First-principles data

Formula	Symmetry	System	Theory	Result	expt.
CsRbHfF₆	P3m1	uniaxially strained by +3% along [112̄0], zero transverse strain	MACE-MPA-0 (machine-learned potential)	elastic strain energy 1.603 meV atom⁻¹; uniaxial stress (tension positive) 0.809 GPa	-
AgO₄I	I4̄2m	-	r²SCAN+rVV10	V/N 15.2 Å^3/atom	AgO4I (I41/a): volume = 14.51 Å³/atom (diffraction)
GaAl₂BN₄	Pm	-	DFT (r2SCAN)	electron effective mass 0.35 m0	-
Na₃AsSe₄	P4̄2₁c	under biaxial strain of +2.25% in the (001) plane	HSE06@PBE	calculated bandgap energy 1.32 eV	-